Q: What does HSE06 hybrid DFT give for a N-for-O substitution (NO) (next to 2 Sb) in monoclinic O5 Sb1 Ta1 (Pm, #6) (1 in every 20 substituted)?
A: The calculated largest energy gap near the Fermi level is 2.953 eV, the calculated ε(lowest unoccupied) − ε(highest occupied) is 2.953 eV, the total spin magnetic moment of the cell is 1 μ_B and the maximum site-projected spin moment is 0.731 μ_B.

Task: estimate the HSE06 hybrid DFT result for GeSi5N8 (I-4).
Answer: calculated largest energy gap near the Fermi level 5.219 eV and calculated ε(lowest unoccupied) − ε(highest occupied) 5.219 eV

Q: What does revTPSS give for a neutral P vacancy (VP) in pyrite-type platinum diphosphide (24-atom simulation cell)?
A: The calculated largest energy gap near the Fermi level is 0.448 eV and the calculated ε(lowest unoccupied) − ε(highest occupied) is 0.000 eV.

Q: What does GFN1-xTB (tight binding) give for tetragonal silicon (Si) (I41/amd, #141) (biaxially strained by +1% in the (001) plane)?
A: The calculated largest energy gap near the Fermi level is 0.510 eV and the calculated ε(lowest unoccupied) − ε(highest occupied) is 0.510 eV.
In experiments on unstrained Si (phase not stated), the band gap is 1.17 eV (minimum gap).

Q: What does DFT (PBE) give for neutral Al on the Ga site (AlGa) (site 1 of 3) in monoclinic Al1 Ga3 O6 (Cm, #8) (30-atom simulation cell)?
A: The calculated largest energy gap near the Fermi level is 2.555 eV and the calculated ε(lowest unoccupied) − ε(highest occupied) is 2.555 eV.
Measurements on Al0.5Ga1.5O3 (alloy, monoclinic beta, C2/m) find a band gap of 5.15 eV (film, XPS energy loss onset).

Task: estimate the DFT (PBE) result for trigonal Ga1 In1 N2 (P3m1, #156).
Answer: calculated largest energy gap near the Fermi level 0.469 eV and calculated ε(lowest unoccupied) − ε(highest occupied) 0.469 eV
In the lab, In0.5Ga0.5N (alloy, wurtzite, P63mc) shows a band gap of 1.75 eV (film, 295 K, optical absorption).

Task: estimate the HSEsol result for Ga substituting for Sn (site 2 of 2) in Sn3GeO8 (Immm) (1 in 6).
Answer: calculated largest energy gap near the Fermi level 1.677 eV, calculated ε(lowest unoccupied) − ε(highest occupied) 0.000 eV, total spin magnetic moment of the cell 0.988 μ_B and maximum site-projected spin moment 0.146 μ_B

Task: estimate the PBE+D3(BJ) result for rhombohedral Lu1 Rb1 Se2 (R-3m, #166).
Answer: calculated largest energy gap near the Fermi level 2.010 eV and calculated ε(lowest unoccupied) − ε(highest occupied) 2.010 eV